First-principles data

Compound & Space group & Case & Functional & Remark & Result & experimental value \\
\hline
Sr3In2SnGe & Imm2, No. 44 & - & hybrid DFT (HSE06) & - & ΔE_f -0.58 eV atom⁻¹ & - \\
GeSi5C6 & P3m1, No. 156 & same cell size and shape as SnSi5C6 & GW (G₀W₀@r²SCAN) & - & calculated band gap 2.66 eV & - \\
Cs2LiTlCl6 & Fm-3m, No. 225 & ε_biax = +0.5% in the (001) plane & HISS & - & calculated band gap 3.41 eV & - \\
SnGeSSe & R3m, No. 160 & (0001)-plane biaxial strain: +4.5%, cell clamped out of plane & r²SCAN+rVV10 & - & calculated band gap 0.69 eV & - \\
LiNi2Sb & Fm-3m, No. 225 & - & OFR2 & - & atomic volume 12.9 Å³/atom & - \\
ScNiSn & P63mc, No. 186 & - & DFT (PBEsol) & - & ΔE_f -0.67 eV atom⁻¹ & - \\
CsNa2P & R3m, No. 160 & - & DFT (PBEsol) & - & lowest Γ-point phonon frequency excluding acoustic modes (imaginary reported as negative) 47.06 1/cm & - \\
Ca2MgPAs & Cmc21 & - & DFT-LDA & - & conduction-band effective mass 0.34 m0 & - \\
Al4NAs3 & Amm2, No. 38 & - & GFN1-xTB (tight binding) & doubtful: it relaxed to a cell whose proportions differ from the given one's by over 8% & atomic volume 18.3 Å³/atom & - \\
Ti3IrRhIn3 & P-6, No. 174 & - & r²SCAN+SOC & - & atomic volume 17.6 Å³/atom & - \\
RbSrCO3F & P-6m2, No. 187 & - & DFT (PBEsol) & - & lowest Γ-point phonon frequency excluding acoustic modes (imaginary reported as negative) 85.29 1/cm & - \\
In6AlAs6Sb & R3m & on the lattice of In6AlP6Sb & DFT (r2SCAN) & without LO-TO splitting & highest-frequency Γ mode without LO–TO splitting 385 1/cm & - \\
BN & P-6m2, No. 187 & -1.5% uniaxial strain parallel to [1-100] & GFN1-xTB (tight binding) & without LO-TO splitting & highest-frequency Γ mode without LO–TO splitting 1298 1/cm & unstrained BN (hexagonal, AA' stacking, P63/mmc): highest zone-centre phonon = 1367 cm⁻¹ (infrared spectroscopy) \\
BaNiF6 & R-3m, No. 166 & uniaxial [1-100] strain of +2%, laterally clamped & r²SCAN0 & - & calculated lowest direct bandgap 4.945 eV & - \\
PbZnSn2Se4 & C2/m, No. 12 & same cell size and shape as PbCdSn2Se4 & HISS+SOC & - & calculated band gap 0.60 eV & - \\
Cd4HgS4Se & R3m, No. 160 & - & LMBJ & - & reciprocal of the direction-averaged inverse hole effective mass 0.454 m0 & - \\